| Formula | Symmetry | System | Functional | Volume [Å3/atom] | observed |
|---|---|---|---|---|---|
| TiO2 | P3121 | +0.5% uniaxial strain along [11-20] | GGA-PBE | 20 | unstrained TiO2 (P42/mnm): volume = 10.39 Å³/atom (diffraction) |
| Bi2LuO4Cl | P4/mmm, tetragonal | -1% biaxial strain in the (001) plane | PET-OMat-S+D3(BJ) (machine-learned potential) | 16 | unstrained Bi2LuO4Cl (P4/mmm): volume = 16.18 Å³/atom (diffraction) |
| Fe2PtNi9 | Cmmm | -1.6% uniaxial strain along [100] | EAM (force field) | 11 | - |
| cubic TiBaO3 | Pm-3m, cubic | - | PW91 | 13 | volume = 12.89 Å³/atom (diffraction) |
| AlGaCu2S4 | I-4, tetragonal | +1.5% biaxial strain in the (001) plane | GGA-PBE | 19 | - |
| ordered Al0.5Ga0.5N | Pmma, orthorhombic | - | LDA | 15 | - |
| Ge2Sb2Te5 | P1, triclinic | P1 order with 44% unlike pairs | PET-OMAD-S (machine-learned potential) | 30 | - |
| HGaO2 | Pa-3 | - | MACE-MPA-0 (machine-learned potential) | 8 | HGaO2 (Pnma): volume = 8.21 Å³/atom (303 K, diffraction) |
| Heusler FeCo2In | Fm-3m | at 3 GPa | GGA-PBE | 13 | FeCo2In (Fm-3m) at ambient pressure: volume = 11.67 Å³/atom (diffraction) |
| fluorite-type CoSi2 | Fm-3m, cubic | -0.75% biaxial strain in the (111) plane | PET-OMAD-S (machine-learned potential) | 12 | unstrained CoSi2 (Fm-3m): volume = 12.87 Å³/atom (diffraction) |
| SnGeSSe | P2_1/m, monoclinic | -1% biaxial strain in the (001) plane | rev-vdW-DF2 | 24 | - |
| GaScYN3 | Imm2, orthorhombic | - | GGA-PBEsol | 12 | - |
| WGdBa2O6 | I4/mmm, tetragonal | - | PBE+U | 16 | - |
| A15 AlNb3 | - | - | PET-OMat-S (machine-learned potential) | 18 | - |
| ordered TiSi0.5Ge0.5 | C2/m, monoclinic | -1% biaxial strain in the (001) plane | r²SCAN | 15 | - |
| Ta2O5 | Pmm2, orthorhombic | +0.5% uniaxial strain along [001] | r²SCAN | 12 | unstrained Ta2O5 (Pmmm): volume = 12.73 Å³/atom (diffraction) |